Calculated properties

crystal	space group	theory	computed energy band gap [eV]	measured
ilmenite-type CuO3V	R-3	an optimally tuned hybrid with spin-orbit coupling	1.2	-
zinc silicate-II	-	DD-r2SCANH with spin-orbit coupling	6.4	Zn2SiO4 (willemite, R-3): band gap 5.4 eV
calcium carbide	I4/mmm	HSE06	2.5	-
BaGa2Se6Si	P1	DD-RSH-CAM with spin-orbit coupling	3.5	BaGa2Se6Si (trigonal, R3): band gap 2.88 eV
zinc orthoborate	P-1	r2SCAN	3.5	-
Ba5O15Ta4	P-3m1	HSE06	4.6	band gap 3.98 eV (powder, UV-vis diffuse reflectance)
In6MoO12	R-3	DD-r2SCANH with spin-orbit coupling	4.2	-
Zn8Al15CrO32	R-3m	r2SCANh	5.0	-